crystal; symmetry; case; functional; remark; result; lab value
Pt2ZrS3Se3; Cm; -; rVV10; -; formation energy -0.71 eV per atom; -
lutetium scandium indium nitride (LuSc3In2N6); P3m1; -; SOGGA; -; me* 0.31 m_0; -
AuRb4Br2Cl; P2/m; -; r²SCAN; -; "lowest Γ-point phonon frequency excluding acoustic modes (imaginary reported as negative) 28.68 cm⁻¹; mean high-frequency relative permittivity 2.638; isotropically averaged refractive index n(λ → ∞) 1.624"; -
Li2O; Pnma; +0.5% uniaxial strain along [010]; GGA-PBEsol; -; total (electronic + ionic) dielectric constant 14.1; unstrained Li2O (Fm-3m): static permittivity 6 (at 7-15 GHz, before irradiation, microwave cavity perturbation)
YScPt4Al2; P-6m2; -; GGA-PBEsol; -; room-temperature resistivity 19.0 uOhm cm; -
magnesium tin oxide (MgSnO3); P2_1/m; -; HSE06+D3; -; computed lowest direct bandgap 3.415 eV; -
Ti3MoNi2 intermetallic; P4/mmm; -; GGA-PBEsol; -; cell volume per atom 13.9 Å^3/atom; -
MgHgIrCu3 intermetallic; R3m; -; HISS; -; cell volume per atom 15.0 Å^3/atom; -
PtSeTe; C2/m; -; BEEF-vdW; -; formation energy -0.32 eV per atom; -
Sr2As2O2S3; C2/m; -; MACE-MPA-0+D3(BJ) (machine-learned potential); -; lowest Γ-point phonon frequency excluding acoustic modes (imaginary reported as negative) -126.0 cm⁻¹; -
ScYCO; P6_3mc; -; r²SCAN; without LO-TO splitting; highest optical phonon frequency at Γ 645 cm⁻¹; -
TaNb3Au6; Amm2; -; r²SCAN; -; "density of states N(E) averaged over approximately EF ± 0.4 eV 0.665 states/eV per atom; maximum zone-centre phonon frequency ω_max of the modelled cell 200.0 cm⁻¹; energy relative to the composition-weighted average of Nb2Au3 and Ta2Au3 in their I4/mmm forms -1.015 meV atom⁻¹"; -
β-TaNO; -; -; mBJ; -; computed Eg 3.06 eV; band gap 2.4 eV (powder, diffuse reflectance)
tantalum boride (Ta3B4); Immm; -; HSE06; -; density of states N(E) averaged over approximately EF ± 0.2 eV 0.220 states/eV per atom; -
ordered Hf0.75Ti0.25P; P3m1; at 2.5 GPa; HSE06; -; density of states N(E) averaged over approximately EF ± 0.2 eV 0.201 states/eV per atom; -
PtMn3N antiperovskite; -; -; HSE06; not the ground state; computed Eg 0.00 eV; -
scandium indium gallium nitride (Sc2InGaN4); Pm; on the lattice of Sc2InAlN4; r²SCAN; -; lowest Γ-point phonon frequency excluding acoustic modes (imaginary reported as negative) 104.1 cm⁻¹; -
Cs2K2ZnAs2; R-3m; on the lattice of Cs2K2ZnSb2; HSE06; -; lowest Γ-point phonon frequency excluding acoustic modes (imaginary reported as negative) 31.73 cm⁻¹; -
CuSr2O2Cl; R-3m; -; r²SCAN; -; me* 0.67 m_0; -
Al2GaN2P; Cm; -; PET-MAD-S 1.6 (machine-learned potential); without LO-TO splitting; highest optical phonon frequency at Γ 681 cm⁻¹; -
strontium aluminum tantalum oxide (Sr2AlTaO6); R-3; on the lattice of Ca2AlTaO6; DD-r2SCANH; -; computed Eg 6.49 eV; -
TaPd2 intermetallic; Cmcm; +1.6% biaxial strain in the (001) plane; HSE06; doubtful; cell volume per atom 16.1 Å^3/atom; unstrained TaPd2 (Immm): volume 15.36 Å³/atom (diffraction)
chalcopyrite ZnGeP2; I-42d; -; GGA-PBEsol; doubtful; total (electronic + ionic) dielectric constant 13.8; static permittivity 11.48 (chalcopyrite)
Cs3TlCl4; I4/mmm; -; GGA-PBEsol; -; "C33 36.98 GPa; C44 3.77 GPa; maximum zone-centre phonon frequency ω_max of the modelled cell 127.0 cm⁻¹; νH 0.316; longitudinal wave velocity of the polycrystalline aggregate 2.521 km/s; polycrystalline transverse sound velocity 1.307 km/s"; -
Zn2Ge2P3As; C2; -; N12-SX; -; computed Eg 1.96 eV; -
MnRhBi intermetallic; F-43m; -; HSE03; -; computed Eg 0.00 eV; -
Ga5PAs3Sb; Imm2; -; r2SCAN+D3(BJ)-ATM; -; cell volume per atom 23.1 Å^3/atom; -
ordered Cs0.25K0.75H; I4/mmm; +1.6% biaxial strain in the (001) plane; LDA; -; cell volume per atom 23.5 Å^3/atom; -
AlB2P2As; Imm2; -0.5% biaxial strain in the (100) plane; MACE-MPA-0 (machine-learned potential); -; "energy relative to the unstrained structure 0.446 meV atom⁻¹; avg. in-plane stress (+ = tension) -0.943 GPa"; -
CoNiMn2 intermetallic; P4/mmm; -; HSE06; -; net magnetic moment μ 2.35 μB/atom; -
TiNi2Ga; P4/mmm; -; r²SCAN; -; "in-plane ρλ product 11.00 10⁻¹⁶ Ω m²; product of resistivity and electron mean free path along the c direction 10.09 10⁻¹⁶ Ω m²"; -
ordered Sr0.5Ca0.5S; R-3m; +3% biaxial strain in the (10-10) plane, other dimensions held; HSE06; -; computed lowest direct bandgap 4.167 eV; -